crystal; symmetry; system; method; result; expt.
GaBPAs; No. 156; -1.6% biaxial strain in the (0001) plane; DFT (r2SCAN); "density of states within about 0.2 eV of the Fermi energy 0.056 states/eV per atom; strain energy E_s 6.598 meV atom⁻¹; average in-plane normal stress (+ tensile, − compressive) -3.902 GPa"; -
wurtzite BeTe; P63mc; -0.75% uniaxial strain along [11-20]; PET-OMat-S (machine-learned potential); mean atomic volume 22.6 A^3/atom; -
ZrSiC2; P63mc; -; PW91; calculated E_gap 0.70 eV; -
Al5InN4As2; No. 8; -; DFT-PBEsol; ⟨d⟩ from the N site to its 4 NNs 2.031 Å; -
MoFe2B4; No. 71; +2.25% biaxial strain in the (100) plane, other dimensions held; DFT-PBE; "density of states within about 0.2 eV of the Fermi energy 0.538 states/eV per atom; DOS spin polarization near E_F -60.36 %; highest spin magnetic moment among all atomic sites 0.804 Bohr magnetons; average in-plane normal stress (+ tensile, − compressive) 14.78 GPa"; -
alpha-MoGe2; -; -; DFT-PBE; "lattice constant a 6.398 Å; lattice constant b 3.475 Å; cell parameter along the c axis 8.635 Å; calculated density 8.346 g cm⁻³; nearest-neighbor distance averaged over all atoms 2.606 Å"; "a = 6.343, b = 3.451, c = 8.582 Å (diffraction, on the paper's own axes); MoGe2 (β, MoSi2 type, I4/mmm): density = 8.91 g/cm³ (calculated from X-ray cell)"
ordered Ge0.1Si0.9; No. 160; +2% uniaxial strain along [1-100], other dimensions held; GFN1-xTB (tight binding); hole effective mass (harmonic mean over directions) 0.297 m₀; -
ScBi2FeO6; No. 146; +2.4% biaxial strain in the (0001) plane; PET-OMat-S (machine-learned potential); mean atomic volume 13.9 A^3/atom; -
CuPt-ordered InP0.5As0.5; No. 160; +2% biaxial strain in the (0001) plane; DFT-PBEsol; "strain energy E_s 7.404 meV atom⁻¹; average in-plane normal stress (+ tensile, − compressive) 2.362 GPa"; -
ordered Ge0.625Si0.375; No. 8; +3% uniaxial strain along [100]; HSE06@PBE; calculated E_gap 0.78 eV; -
BaHgGeSe4; No. 40; +1.8% shear strain between [001] and [010]; DFT-PBEsol; m_e* 0.47 m₀; -
CaB2CrO6; R-3; -; DFT-PBE; calculated E_gap 0.00 eV; -